Simulation summary

## Sr4RhAg3 (space group R-3m)
hybrid DFT (HSE06) results
formation energy per atom: -0.21 eV per atom

## Mg2ZnSnSe4 (space group Pmm2)
WC results
calculated bandgap: 0.00 eV

## Hf5S2Se6Te2 (space group P3m1), biaxially strained by +1.2% in the (0001) plane
r²SCAN+D3(BJ) results
atomic volume: 26.0 Å3/atom

## Hf2Ir2Co2InPb (space group P-4m2)
DFT (LDA) results
remark: doubtful: it includes the strain energy of another functional's geometry
formation energy per atom: -0.29 eV per atom

## Cs3ReH6 (space group Fm-3m)
SCAN results
average DOS within approximately ±0.2 eV of the Fermi level: 0.634 states/eV per atom
electron spin polarization in an energy window around E_F: -100 %
max. atomic spin moment m_s: 1.898 μB

## Sr2SnO4 (space group P21/c), +0.8% uniaxial strain along [010]
DFT (PBEsol) results
calculated bandgap: 2.37 eV
experiment: unstrained Sr2SnO4 (Cmce): optical gap = 4.6 eV (roughly, at an unstated temperature, by optical absorption)

## MnFe3Si4 (space group R3)
PET-OMat-S (machine-learned potential) results
atomic volume: 11.1 Å3/atom

## Ir2Co3PtAl2 (space group Pmmm), +1% biaxial strain in the (001) plane
HISS results
average DOS within approximately ±0.2 eV of the Fermi level: 0.228 states/eV per atom
electron spin polarization in an energy window around E_F: -23.38 %
max. atomic spin moment m_s: 2.185 μB

## AgInSe2 (space group P42/m)
SevenNet-0 (machine-learned potential) results
lowest ω_opt(Γ) (< 0 if imaginary): 34.55 cm^-1

## GeSi13 (space group Cm), pressurized to 0.5 GPa
DFT (r2SCAN) results
calculated min. direct gap: 0.923 eV

## ScPb2VO6 (space group P4/mmm)
DFT (PBEsol) results
formation energy per atom: -2.14 eV per atom

## SrCuNiP2 (space group F222), ordered F222 structure
DFT (r2SCAN) results
average DOS within approximately ±0.4 eV of the Fermi level: 0.325 states/eV per atom
energy per atom referenced to the I-4m2 atomic arrangement: -4.961 meV/atom

## C2H5O3Re (space group P21/c), pressurized to 1.5 GPa
r²SCAN+D3(BJ) results
remark: doubtful
electron effective mass m*: 4.09 mₑ

## Sr3In2O5Se (space group P4/mmm)
SevenNet-0 (machine-learned potential) results
Hill-averaged shear modulus G_H: 15.05 GPa
VRH Young's modulus: 42.15 GPa
elastic stiffness coefficient c11: 118.6 GPa
elastic stiffness coefficient c12: 110.1 GPa
elastic stiffness coefficient c13: 41.25 GPa
elastic stiffness coefficient c33: 74.32 GPa

## CaMnSb2 (space group P4/nmm), -1.5% biaxial strain in the (001) plane
AM05 results
max. atomic spin moment m_s: 3.881 μB

## Zr3Pd2Ni2Bi2As2 (space group Pm)
DFT (r2SCAN) results
average DOS within approximately ±0.4 eV of the Fermi level: 0.373 states/eV per atom

## Hg2ZnS2Se (space group I4mm)
rSCAN results
remark: doubtful: it includes the strain energy of another functional's geometry
formation energy per atom: -0.25 eV per atom

## Ni3ZnO7 (space group R-3), biaxially strained by +2% in the (0001) plane
DD-RSH-CAM results
calculated min. direct gap: 2.862 eV

## CuLi2IrH6 (space group P-3m1)
SevenNet-0 (machine-learned potential) results
formation energy per atom: -0.31 eV per atom

## Cs2Hg2Te3 (space group C2/m), strained +4.5% in shear between [100] and [010]
DFT (PBEsol) results
strain energy E_s: 2.598 meV/atom
τ: 0.438 GPa

## CsK2AsO4 (space group I-42m), +0.5% uniaxial strain parallel to [110]
hybrid DFT (HSE06) results
electron effective mass m*: 0.43 mₑ

## Ca3Ga2O6 (space group I4/mmm), uniaxial [100] strain of +2%, laterally clamped
DFT (PBEsol) results
median energy of optical transitions: 7.978 eV
strain energy E_s: 2.430 meV/atom
uniaxial stress σ (positive in tension): 3.558 GPa

## ErCu2As2 (space group P-3m1)
DFT (r2SCAN) results
average DOS within approximately ±0.2 eV of the Fermi level: 0.493 states/eV per atom
electron spin polarization in an energy window around E_F: -5.63 %
max. atomic spin moment m_s: 2.854 μB

## La2Zn3Ag5 (space group C2)
optB88-vdW results
average DOS within approximately ±0.2 eV of the Fermi level: 0.629 states/eV per atom